{"compound": "ordered MnAs0.25P0.75", "space_group": "P-6m2", "method": "DFT (PBE)", "density of states at the Fermi energy [states/eV per atom]": 0.663, "spin polarisation near the Fermi level [%]": -25.06, "largest on-site spin moment [μ_B]": 2.282}
{"compound": "B1 Co1", "space_group": "Cmcm", "system": "+2.4% uniaxial strain parallel to [100]", "method": "DFT (PBE)", "density of states at the Fermi energy [states/eV per atom]": 0.369, "mean carrier speed at the Fermi energy [10⁵ m/s]": 3.053, "total energy per atom referenced to zero strain [meV/atom]": 3.661, "uniaxial stress (tension positive) [GPa]": 6.270}
{"compound": "gamma-TiCu", "space_group": "P4/nmm", "method": "vdW-DF2", "density of states at the Fermi energy [states/eV per atom]": 0.618, "mean carrier speed at the Fermi energy [10⁵ m/s]": 3.814}
{"compound": "CoNi2Fe", "space_group": "P4/mmm", "method": "r2SCAN meta-GGA", "density of states at the Fermi energy [states/eV per atom]": 0.621, "mean carrier speed at the Fermi energy [10⁵ m/s]": 3.988, "spin polarisation near the Fermi level [%]": -58.51, "largest on-site spin moment [μ_B]": 3.071}
{"compound": "Bi1 In1 Sb2 Te6", "space_group": "R3m", "method": "PBE+D3(BJ)", "density of states at the Fermi energy [states/eV per atom]": 0.023}
{"compound": "C1 N1 Nb1 Zr1", "space_group": "P4/mmm", "system": "-0.5% uniaxial strain parallel to [100]", "method": "DFT-LDA", "density of states at the Fermi energy [states/eV per atom]": 0.346, "mean carrier speed at the Fermi energy [10⁵ m/s]": 7.975, "total energy per atom referenced to zero strain [meV/atom]": 0.400, "uniaxial stress (tension positive) [GPa]": -2.225}
{"compound": "TiN", "space_group": "Fm-3m", "system": "on the lattice of ZrN", "method": "PW91", "density of states at the Fermi energy [states/eV per atom]": 0.615, "mean carrier speed at the Fermi energy [10⁵ m/s]": 5.276}
{"compound": "Pd5Co3Ni2", "space_group": "Cmmm", "system": "on the lattice of Fe5Co3Ni2", "method": "DFT (PBE)", "density of states at the Fermi energy [states/eV per atom]": 1.266, "spin polarisation near the Fermi level [%]": -69.55, "largest on-site spin moment [μ_B]": 1.903}
{"compound": "D019 Mg0.75Cd0.25", "method": "PW91", "remark": "doubtful: the k-mesh, or the interpolation on it, may be too coarse", "density of states at the Fermi energy [states/eV per atom]": 0.396}
{"compound": "As1 I1 Zn2", "space_group": "P-6m2", "system": "at 0.5 GPa", "method": "DFT (PBEsol)", "density of states at the Fermi energy [states/eV per atom]": 0.202, "mean carrier speed at the Fermi energy [10⁵ m/s]": 5.968}
{"compound": "Al1 La2 O6 Ru1", "space_group": "P4/mmm", "method": "DFT-LDA", "density of states at the Fermi energy [states/eV per atom]": 0.421, "largest on-site spin moment [μ_B]": 0.000}
{"compound": "ThCr2Si2-type LaCo2P2", "experimental value": "ordered moment 0.44 μB (for Co, by neutron diffraction, on a polycrystal)", "method": "DFT (PBE)", "density of states at the Fermi energy [states/eV per atom]": 0.738, "spin polarisation near the Fermi level [%]": 44.56, "largest on-site spin moment [μ_B]": 0.390}
{"compound": "Au1 Cu1 Pd1", "space_group": "P2/m", "system": "[100], [010] shear strain component = +1.2%", "method": "DFT (PBEsol)", "density of states at the Fermi energy [states/eV per atom]": 0.331, "total energy per atom referenced to zero strain [meV/atom]": 0.537, "shear stress σ_s [GPa]": 0.974}
{"compound": "LiGa2", "space_group": "P6/mmm", "method": "DFT (PBE)", "density of states at the Fermi energy [states/eV per atom]": 0.353}
{"compound": "Mo1 S4 Ti1", "space_group": "P-6m2", "system": "at 6 GPa", "method": "r2SCAN+rVV10", "density of states at the Fermi energy [states/eV per atom]": 0.262}
{"compound": "Nb1 O1 S5 Ta1 Tl2", "space_group": "Pmmm", "system": "at 3 GPa", "method": "PW91", "remark": "doubtful", "density of states at the Fermi energy [states/eV per atom]": 0.214}
{"compound": "hcp Pt", "space_group": "P63/mmc", "method": "DFT (PBE)", "remark": "doubtful", "density of states at the Fermi energy [states/eV per atom]": 1.795, "energy relative to fcc [meV/atom]": 51.70}
{"compound": "Nb1 Si2 V1", "space_group": "Cmmm", "method": "DFT (PBEsol)", "density of states at the Fermi energy [states/eV per atom]": 0.660, "mean carrier speed at the Fermi energy [10⁵ m/s]": 4.876}
{"compound": "ordered Si0.5Ge0.5", "space_group": "P63/mmc", "method": "DFT (PBEsol)", "density of states at the Fermi energy [states/eV per atom]": 0.354, "mean carrier speed at the Fermi energy [10⁵ m/s]": 11.29, "ΔE relative to Cm [meV/atom]": 265.6}
{"compound": "Ti2 Zr1", "space_group": "I4/mmm", "method": "DFT (PBE)", "density of states at the Fermi energy [states/eV per atom]": 1.756, "mean carrier speed at the Fermi energy [10⁵ m/s]": 2.594}
{"compound": "O2 Sb1", "space_group": "Fm-3m", "method": "SCAN", "density of states at the Fermi energy [states/eV per atom]": 0.453, "mean carrier speed at the Fermi energy [10⁵ m/s]": 4.059}
{"compound": "Bi1 O6 Ru2 Ti1", "space_group": "R3", "method": "DFT (PBEsol)", "density of states at the Fermi energy [states/eV per atom]": 1.077}
{"compound": "La1 Mg6 Pt1", "space_group": "Amm2", "system": "at 1.5 GPa", "method": "DFT (PBEsol)", "remark": "doubtful", "density of states at the Fermi energy [states/eV per atom]": 0.644}
{"compound": "Ta1 Zn2", "space_group": "Fd-3m", "system": "+1% uniaxial strain parallel to [111]", "method": "DFT (PBE)", "density of states at the Fermi energy [states/eV per atom]": 0.395, "total energy per atom referenced to zero strain [meV/atom]": 0.932, "uniaxial stress (tension positive) [GPa]": 2.266}